ordered AlAs₀.₄P₀.₂Sb₀.₄ [C2] by HSE06@PBE → theoretical electronic band gap 1.8 eV
chalcopyrite ZnSnP₂(110) [I-42d], 6.0 Å film by HSE06@PBE → theoretical electronic band gap 0.7 eV; vs experiment: bulk ZnSnP2 (I-42d): band gap = 1.66 eV
tetragonal Zr₂Fe(101), 8.3 Å film by BLYP → theoretical electronic band gap 0.0 eV; vs experiment: bulk Zr2Fe (I4/mcm): band gap = 0 eV (a metal, no gap)
GaAs by HSE06@PBE → theoretical electronic band gap 0.8 eV; vs experiment: band gap = 1.4 eV (zincblende)
IrO2, (001) film, about 10 Å thick by HSE06 → theoretical electronic band gap 0.0 eV
ordered Mg₀.₂₅Hg₀.₇₅Te [I-42m] by PBE0@PBE → theoretical electronic band gap 1.3 eV
ordered Cd₀.₆Zn₀.₄S₀.₆Te₀.₁Se₀.₃ [P1] by HSEsol → theoretical electronic band gap 1.9 eV
Zr₂VC₃ [Immm] by r²SCAN → theoretical electronic band gap 0.0 eV
Pb3SSeTe [P3m1], (11-20) surface, 4.3 Å film by HSE06@PBE → theoretical electronic band gap 2.1 eV
ordered Na₀.₅Li₀.₅Nb₂O₅ [C2/m] by r²SCAN → theoretical electronic band gap 0.0 eV
InAs(001) [Pa-3], 7.5 Å film by PBE (remark: doubtful: the cells may differ in a second way, such as a distortion that only some of them made, so their differences needn't come from the stated change) → theoretical electronic band gap 1.0 eV; vs experiment: bulk InAs (F-43m): band gap = 0.36 eV
ferroelectric LiTaO₃ by HSE06@PBE → theoretical electronic band gap 5.7 eV; vs experiment: band gap = 4.7 eV